Calculated properties

Formula  Symmetry  System  observed  Method  Remark  Result
ZrNb3AlN5  Imm2  -  -  DFT (PBEsol)  -  electronic DOS in a window of about ±0.2 eV centered on the Fermi energy 0.417 states/eV per atom
Nb2Ru3Mo4  P-3m1  -  -  HISS  -  electronic DOS in a window of about ±0.2 eV centered on the Fermi energy 0.557 states/eV per atom
Sr2SeI2  R-3m  -  -  r2SCAN+D3(BJ)  -  enthalpy of formation -2.27 eV atom⁻¹
1T-TiS2  P-3m1  -  formation enthalpy -426.9 kJ/mol (powder, combustion calorimetry)  rSCAN  doubtful: it includes the strain energy of another functional's geometry  enthalpy of formation -1.52 eV atom⁻¹
Cr4Zn2CAs  P-3m1  -  -  r2SCAN meta-GGA  doubtful  enthalpy of formation 0.18 eV atom⁻¹
Pb2Hf2ZrO8  C2/m  at 5 GPa  -  DFT (PBEsol)  doubtful  effective mass of electrons 1.07 m₀
NdBi2O4Cl  P4/mmm  -  -  HSE06 hybrid DFT  -  maximum local spin moment 2.827 Bohr magnetons
WAg2Co  Cmcm  -  -  HSE06 hybrid DFT  -  computed bandgap energy 0.00 eV
Fe4As3PSe4  P-1  P-1 ordered phase, 40% dissimilar pairs  -  HSE06 hybrid DFT  -  atomic volume 15.1 Å^3/atom
SrSnS3  Cmcm  -  -  DFT (PBEsol)  -  lowest zone-center optical phonon frequency (negative if imaginary) 48.61 cm-1
MgAuSb  F-43m  -  -  PET-OMAD-S (machine-learned potential)  without LO-TO splitting  highest-frequency Γ mode without LO–TO splitting 197 cm-1
CO2  Pbcn  at 1.5 gigapascals  -  r2SCAN0  -  computed smallest direct gap 9.550 eV